* TlFeBr4 [Pnna, #52], (001) face, film 10.1 angstroms in thickness: HSE06 hybrid DFT (remark: not the ground state) ionization potential 7.70 eV
* BiSeI [Pnma, #62]: r2SCAN meta-GGA V/N 35.1 Å^3/atom; vs lab value: volume = 32.34 Å³/atom (293 K, diffraction)
* ScCuIn [P6_3/mmc, #194], neutral copper vacancy (VCu), simulation box of 36 atoms: r2SCAN meta-GGA average nearest-neighbor outward relaxation at the defect site -0.105 Å, maximum host-atom displacement 0.197 Å
* FePd3Cu [Cmcm, #63], (100) face, film 3.9 angstroms in thickness: DFT (PBEsol) work function 5.04 eV
* TiRh2Sn [I4/mmm, #139], tungsten substitutional on titanium (WTi), 1 out of 8: DFT-LDA density of electronic states g(E) within roughly 0.4 eV on either side of the Fermi level 0.665 states/eV per atom
* Zn7Al [Fm-3m, #225], neutral aluminum vacancy (VAl), 32-atom supercell, Al-rich conditions: TM (remark: doubtful: it includes the strain energy of another functional's geometry) formation energy E_f 0.82 eV
* VN [I4_1md, #109], nickel substitutional on vanadium (Ni_{V}), 1 out of 18: DFT (PBEsol) substitution energy E_sub 4.24 eV
* WNi6Ga [P4/mmm], neutral Ga vacancy, 32-atom cell: HSE06 hybrid DFT density of electronic states g(E) within roughly 0.4 eV on either side of the Fermi level 0.400 states/eV per atom
* TiNbWAl9 [Cm, #8], tantalum substitutional on niobium (TaNb), 1 out of 5: r2SCAN+SOC (remark: doubtful: it includes the strain energy of another functional's geometry) substitution energy E_sub 0.46 eV
* ordered Cd0.25Hg0.75Se [I-42m, #121]: PET-OMat-S (machine-learned potential) V/N 30.6 Å^3/atom
* TaPd8 [I4/mmm]: PET-MAD-S 1.6 (machine-learned potential) (remark: without LO-TO splitting) highest phonon wavenumber at q = 0 (without LO–TO splitting) 203 cm-1
* Cu2SiS3 [Cmc2_1, #36], (110) face, film 10.9 angstroms in thickness: DFT (PBEsol) surface energy σ 0.45 J/m^2
* MgHf2Ir3 [P4/mmm, #123], (110) face, film 8.9 angstroms in thickness: r2SCAN meta-GGA (remark: doubtful) density of electronic states g(E) within roughly 0.2 eV on either side of the Fermi level 0.468 states/eV per atom
* FrNaH2 [P4/nmm, #129], (100) face, film 4.5 angstroms in thickness: MS-PBEl theoretical lowest direct band-gap energy E_dir 3.367 eV
* IrNi3GeSi3 [R3, #146]: DFT (PBEsol) density of electronic states g(E) within roughly 0.4 eV on either side of the Fermi level 0.339 states/eV per atom
* MnFe7 [I4/mmm, #139], (100) face, film 9.9 angstroms in thickness: MEAM (force field) surface energy σ 2.23 J/m^2